Simulation summary

crystal; symmetry; system; functional; remark; result; measured
trigonal In2GaAs3; P3m1; neutral Ga-on-In antisite defect (Ga_{In}) (site 2 of 2), relative to the pure elements, supercell of 24 atoms; r2SCAN meta-GGA; doubtful: it includes the strain energy of another functional's geometry; formation energy E_f -0.10 eV; -
orthorhombic gold sesquioxide (0 1 0); Fdd2; t_film = 12.8 Å; DFT-LDA; doubtful: it includes the strain energy of another functional's geometry; γ_surf 1.51 J m-2; -
Cd3S2Se; I-4m2; Br substituting for Se, 1 in 5; DFT-LDA; -; "calculated widest gap in the density of states around EF 0.622 eV; calculated energy gap between occupied and unoccupied states 0.000 eV"; -
InAlP2; P-4m2; (100) surface, 14.0 Å film; DFT-LDA; -; E_vac − E_VBM 5.44 eV; -
SbAs7S12; Pm; -; PBE+D3(BJ); -; mixing energy relative to Sb2S3 and As2S3 in the Pnma structure 5.996 meV atom⁻¹; -
Ba2SrPt3Sb3; R32; (10-10) surface, 6.8 Å film; r2SCAN meta-GGA; -; density of states N(E) averaged over approximately EF ± 0.2 eV 0.388 states/eV per atom; -
trigonal ordered Cd0.25Zn0.75S; P3m1; substitutional Bi on the S site (Bi_{S}) (site 4 of 8), 4.17% Bi-doped; r2SCAN meta-GGA; doubtful: the moment doesn't fit the electron count, so bands are partly filled on this k-mesh; "net magnetic moment of the simulation cell (spin only) 0.751 μB; maximum local spin moment 0.319 μB"; -
monoclinic ordered GeS0.5Se0.5; P21/m; 2D sheet, 2-layer-thick film; optB88-vdW; -; conduction band minimum below the vacuum level 3.66 eV; -
tetragonal CaMn2Ge2; I4/mmm; -; DFT (PBEsol); -; "density of states N(E) averaged over approximately EF ± 0.2 eV 0.574 states/eV per atom; DOS spin polarization near EF -27.77 %; maximum local spin moment 2.112 μB"; ordered moment 2.67 μB (for Mn, 2 K, neutron powder diffraction)
ZnPt; -; (001)-cut slab, roughly 7 Å in thickness, outermost Pt sites occupied by Cd; DFT (PBEsol); doubtful; density of states N(E) averaged over approximately EF ± 0.2 eV 0.406 states/eV per atom; -
rhombohedral SnGeSTe (11-20); R3m; t_film = 4.2 Å; DFT (PBE); doubtful: it includes the strain energy of another functional's geometry; γ_surf 0.11 J m-2; -
fcc elemental rhodium (0 0 1); -; t_film = 5.7 Å; DFT (PBE); -; γ_surf 2.33 J m-2; -